* trigonal LiCu2I3 [P3m1, No. 156]: r2SCAN+rVV10 theoretical density 5.07 g cm⁻³, E_compound − E_competing phases 32 meV/atom, atomisation energy per atom 2.93 eV atom⁻¹
* Ru: the Ru(0001) surface with 1 F and 2 Ru added, structure 7e8426: our DFT code (PBEsol) energy relative to the starting structure -0.70 eV
* B2 TiZn [Pm-3m], (210) surface: r2SCAN+rVV10 work function 4.16 eV
* triclinic NbSe2Br2 [P-1, No. 2]: hybrid DFT (HSE06) computed bandgap energy 1.85 eV
* hexagonal Li2Pt(21-30) slab [P6/mmm, No. 191]: DFT (r2SCAN) work function 3.18 eV
* orthorhombic DyNiGe2 [Cmcm, No. 63]: DFT (r2SCAN) (remark: 4f levels left out) computed bandgap energy 0.00 eV
* orthorhombic NbNiGe [Pnma, No. 62]: DFT (r2SCAN) theoretical density 8.78 g cm⁻³, E_compound − E_competing phases -99 meV/atom, atomisation energy per atom 5.52 eV atom⁻¹, Fermi-level density of states 0.55 per eV per atom
* tetragonal ThPd2(001) slab [I4/mmm, No. 139], sites: 1: RPA, on RPBE's structures ΔE_H* (RPA) -0.42 eV, RPA adsorption energy of CO -0.28 eV, ΔE_H* − ΔE_CO* at the RPA level -0.13 eV
* H3C–Si–O–Si–F surface dimer under +2% strain: DFT (PBE) destabilisation due to strain and steric congestion -0.04 eV per dimer, E_ion 4.82 eV
* orthorhombic LaNdPt2CdSnGe2 [Immm, No. 71]: DFT (PBEsol) volume 21.7 A^3/atom
* BaRu2Ge2 [I4/mmm], (001) surface: DFT (PBE) surface energy 0.75 J/m2
* alpha-CsCl [Pm-3m, No. 221]: r2SCAN+rVV10 theoretical density 4.10 g cm⁻³, E_compound − E_competing phases -361 meV/atom, atomisation energy per atom 3.39 eV atom⁻¹; vs observed: density = 3.99 g/cm³ (cubic), cohesive energy = 3.23 eV per atom
* tetragonal Ba2Zn3O4Cl2 [I4/mmm, No. 139]: DFT (r2SCAN) E_f -2.10 eV atom⁻¹
* 34 nm of Si with 4×10²⁰ cm⁻³ As on 5×10¹⁸ cm⁻³ B, after 0.007 s at 1250 °C with 10 times the interstitials: VASP (LDA) sheet resistivity 149 Ω/sq, surface active concentration C_act 29.1 10¹⁹ cm⁻³
* trigonal Cu2ScS2(0001) slab [P-3m1, No. 164]: r2SCAN+rVV10 surface energy 0.53 J/m2
* Ba2PtAg [Pmmn]: DFT (r2SCAN) net spin moment 0.00 μB/atom
* orthorhombic Ru4SiP [Pmc2_1, No. 26]: DFT (r2SCAN) largest site-resolved magnetic moment 0.35 μB, magnetization 0.14 T, magnitude of the spin polarization at the Fermi level 41 %, energy change from FM to the most stable non-FM ordering 7 meV per magnetic atom
* monoclinic KCu3Te2 [C2/m, No. 12]: r2SCAN+rVV10 net spin moment 0.00 μB/atom
* orthorhombic K2MgTe2 [Ibam, No. 72]: r2SCAN+rVV10 E_f -1.23 eV atom⁻¹
* orthorhombic PaIr(010) slab [Cmcm, No. 63]: DFT (r2SCAN) surface energy 1.25 J/m2
* Si: the Si(001) surface with 2 F added, structure 78b6b4: our DFT code (PBEsol) energy relative to the starting structure 0.96 eV
* cubic antiperovskite Ca3SbN: r2SCAN+rVV10 volume 22.5 A^3/atom; vs observed: volume = 22.87 Å³/atom (diffraction)
* tetragonal NpGa2Si(111) slab [P4/mmm, No. 123]: RPBE E_ads(H) from RPBE -0.09 eV, RPBE adsorption energy of CO -0.80 eV, RPBE adsorption energy of H relative to that of CO 0.72 eV
* rhombohedral AgBiSbTe4 [R3m, No. 160]: r2SCAN+D4 E_f -0.08 eV atom⁻¹